DFT results

With PBEsol, we obtain for In substituting for Hf in GeHfO4 [F-43m] (1 in 4) a M_tot per cell of 1 Bohr magnetons and a maximum local spin moment of 0.155 Bohr magnetons.

Calculations on an atomically thin sheet of MoO3-II (thickness of 2 layers) with rev-vdW-DF2 yield an E_vac − E_CBM of 6.99 eV. As measured, MoO3 (Pnma) has an electron affinity of 6.4 eV.

Calculations on cubic Al3BAs4 [P-43m, cubic] with PBE yield a Hill-averaged shear modulus GH of 48.74 GPa, a VRH Young's modulus of 120.8 GPa, a highest Γ-point phonon frequency of the simulation cell of 509.1 1/cm, a BAs–AlAs mixing energy (F-43m endmembers as reference) of 132.8 meV/atom, a Poisson's ratio (Voigt–Reuss–Hill average) of 0.239 and a HV (empirical estimate) of 7.359 GPa.

Calculations on a neutral Cu-on-Pt antisite in PtCuAl2 [P4/mmm] (32-atom cell, from the pure elements) with PBEsol yield a formation enthalpy of 1.66 eV.

Calculations on a (110) slab of zircon-type ZrSiO4 (slab thickness = 9.4 Å) with RPBE (remark: doubtful: it includes the strain energy of another functional's geometry) yield a specific surface energy of 0.99 J/m^2.

With r2SCAN, we obtain for a (10-10) slab of rhombohedral LiAgCl2 [R-3m, rhombohedral] (slab thickness = 6.4 Å) a computed band gap of 1.79 eV.

Calculations on orthorhombic ZnCdMgO3 [Cmc2_1, orthorhombic] with PBE yield a ΔEf of -1.69 eV per atom.

With PBEsol, we obtain for the Pt(Ge)^0 defect in orthorhombic PdPtGeSi [Pmn2_1, orthorhombic] (32-atom supercell, referenced to the pure elements) a formation enthalpy of 0.52 eV.

With EAM (force field), we obtain for cubic AlAg2Mg [Fm-3m, cubic] an atomic volume of 18.6 Å³/atom.

Calculations on a slab model of the (100) surface of AlCo (about 8 Å thick, orientation given in the ordered crystal's axes, with gallium in place of the outermost aluminum) with LDA yield a net magnetization of 0.31 μB/atom.

With PBEsol, we obtain for a slab model of the (0001) surface of Co (about 12 Å thick, with palladium in place of the outermost cobalt) an electron work function of 5.15 eV.

With PBEsol, we obtain for LuNi2B2C [I4/mmm] a unit cell dimension a of 3.426 Å, a c-axis length of 10.50 Å, a calculated density of 8.782 g/cm^3, a ⟨dNN⟩ of 1.833 Å and a shortest interatomic distance of 1.489 Å. In the lab, it shows a = 3.464, c = 10.631 Å (diffraction).

With HSE06@PBE, we obtain for a (11-20) slab of wurtzite SiC (d_slab = 4.6 Å, hydrogen termination) an ionization energy of 6.13 eV.

Calculations on the (100) surface of RuAsN [Pmn21] (7.1 Å film) with r2SCAN yield an electron work function of 4.43 eV.

Calculations on the O(i)^0 defect in PbSb2O6-type SrSb2O6 [P-31m, trigonal] (27-atom host supercell) with PBEsol yield a maximum atomic displacement in the host lattice of 0.862 Å.

Calculations on an atomically thin sheet of ScSbSTe2 with PBEsol (remark: doubtful) yield an ionization energy of 4.36 eV.

With r2SCAN+SOC, we obtain for a (10-10) slab of trigonal NbTaC2 [P-3m1, trigonal] (slab thickness = 8.1 Å) an average DOS within approximately ±0.2 eV of the Fermi level of 0.332 states/eV per atom.

With PBEsol, we obtain for a (001) slab of pyrite FeSe2 (slab thickness = 8.6 Å) (remark: doubtful) an ionization energy of 4.80 eV.

With r2SCAN, we obtain for tetragonal NiMo [P4/nmm, tetragonal] an average DOS within approximately ±0.2 eV of the Fermi level of 1.208 states/eV per atom and an avg. Fermi velocity vF of 2.191 10⁵ m/s.

With PBE, we obtain for In3GaS6 [R3] a Hill-averaged shear modulus GH of 22.74 GPa, a VRH Young's modulus of 61.80 GPa, a highest Γ-point phonon frequency of the simulation cell of 324.2 1/cm, an In2S3–Ga2S3 mixing energy (R-3c endmembers as reference) of 10.55 meV/atom, a Poisson's ratio (Voigt–Reuss–Hill average) of 0.359 and an isotropic aggregate VP of 4.728 km/s.

With PBE, we obtain for an atomically thin sheet of Pb2Ge2SSe2Te (remark: doubtful) an ionization energy of 4.40 eV.

With PET-MAD-S 1.6 (machine-learned potential), we obtain for the Ga(Zn) defect (site 1 of 2) in monoclinic ZnMgO2 [C2/m, monoclinic] (1 of 9 replaced) a substitution energy E_sub of 0.52 eV.

Calculations on As substituting for S in HfZrS2Se2 [P-3m1] (1 in 8) with PBE+D3(BJ) yield a unit cell dimension a of 3.661 Å, a c-axis length of 11.70 Å, a mean distance between the dopant and its 3 nearest neighbours of 2.670 Å and an atomic volume change ΔΩ/Ω0 of -1.340 %.

Calculations on the (010) surface of Cs2Te [Pnma] (8.6 Å film) with PET-OMAD-S (machine-learned potential) yield a specific surface energy of 0.19 J/m^2.